HSE06@PBE gives the ordered AlSe0.5S0.5(100) surface (#31) (7.5 Å thick film) an ionization potential (IP) of 5.70 eV.

LDA gives the Ga2AlSb3(11-20) surface (#156) (4.3 Å thick film) an EA of 4.04 eV.

PET-OMat-S (machine-learned potential) predicts that Cs2PbSnI3Cl3 (#47) has a bulk elastic modulus of 18 GPa.

Experiment gives Si3N4 (amorphous) a band gap of 5.0 eV (298 K). PBE0@PBE gives beta-silicon nitride a computed E_g of 6.39 eV.

AM05 gives a neutral Si-on-Sn antisite (Si_Sn) (site 3 of 5) in ordered Si0.5Sn0.5 (#8) (supercell of 30 atoms) a DOS near E_F (about ±0.4 eV) of 0.098 states/eV per atom.

PBEsol predicts that the InGa2Sb2As(11-20) surface (#156) (4.3 Å thick film) has a ⟨d_NN⟩ of 2.549 Å, a z_max − z_min of the slab's atomic positions of 3.189 Å and a min. internuclear distance of 2.405 Å.

PBE gives CdZn4S3Te2 (#160) an electron effective mass m* of 0.10 mₑ.

LDA predicts that the ScH2Cl(11-20) surface (#191) (5.4 Å thick film) has an ionization potential (IP) of 4.49 eV.

rev-vdW-DF2 gives a two-dimensional structure of Pb3SiC2 (#156) (1 ML) (remark: doubtful) a DOS near E_F (about ±0.2 eV) of 0.274 states/eV per atom.

PET-OMAD-S (machine-learned potential) predicts that the ordered Ga0.5Al0.5P(11-20) surface (#160) (9.7 Å thick film) has a surface energy of 0.95 J/m².

PBE gives a neutral Te vacancy defect (Vac_Te) in ReSTe (#119) (24-atom cell, chemical potentials of the pure elements) a defect formation energy of 2.22 eV.

r2SCAN gives a neutral Si vacancy defect (Vac_Si) in ZrSiC2 (#160) (supercell of 64 atoms) a mean radial displacement of the defect's first coordination shell (positive outward) of 0.465 Å and a greatest distance moved by any host atom of 0.562 Å.

PET-OMAD-S (machine-learned potential) gives ZrTiTa12 (R-3) a C44 of 22.12 GPa, a frequency of the highest optical mode at Γ in the computed cell of 200.8 1/cm and a mixing enthalpy with respect to R-3 TiTa6 and R-3 ZrTa6 of 1.647 meV/atom.

Experiment gives Zr2Ga (I4/mcm) a formation enthalpy of -160.2 kJ/mol (powder, high-temperature direct synthesis calorimetry). PET-OMAD-S (machine-learned potential) predicts that Zr2Ga (#140) has an E_f of -0.50 eV per atom.

PBEsol predicts that NaCl-type strontium telluride has an average volume per atom of 36.0 Å³/atom.

PBEsol predicts that the (10-10) surface of NiMn (R-3m) (3.5 Å film) (remark: doubtful) has a DOS near E_F (about ±0.2 eV) of 2.190 states/eV per atom.

PBEsol predicts that I substituting for Se in a sheet of SnSeTe (14.3% I) has a DOS near E_F (about ±0.4 eV) of 0.317 states/eV per atom.

SevenNet-0+D3(BJ) (machine-learned potential) predicts that Hf4Sn2SiGeO16 (#47) has a bulk elastic modulus of 211 GPa.

PBE predicts that In5GaAl2P8 (#38) has an E_f of -0.34 eV per atom.

PBE gives Cs2H4AsPO8 (Pm) an average distance between As and its 4 nearest neighbours of 1.723 Å and an average distance between P and its 4 nearest neighbours of 1.561 Å.

PBEsol predicts that the (101) surface of PdPb2 (I4/mcm) (9.1 Å film) (remark: doubtful: it includes the strain energy of another functional's geometry) has a surface energy of 0.66 J/m².

PBEsol predicts that Sc2GaAlO6 (#8) has an E_f of -2.97 eV per atom.

In experiments on Mn0.25TaS2 (alloy), the ordered moment is 4.2 μB (for Mn, 4.2 K). WC gives Ta4MnS8 (#194) a maximum local spin moment of 3.877 Bohr magnetons.

PET-MAD-S 1.6 (machine-learned potential) predicts that InGaNAs (P3m1) has an average volume per atom of 19.0 Å³/atom.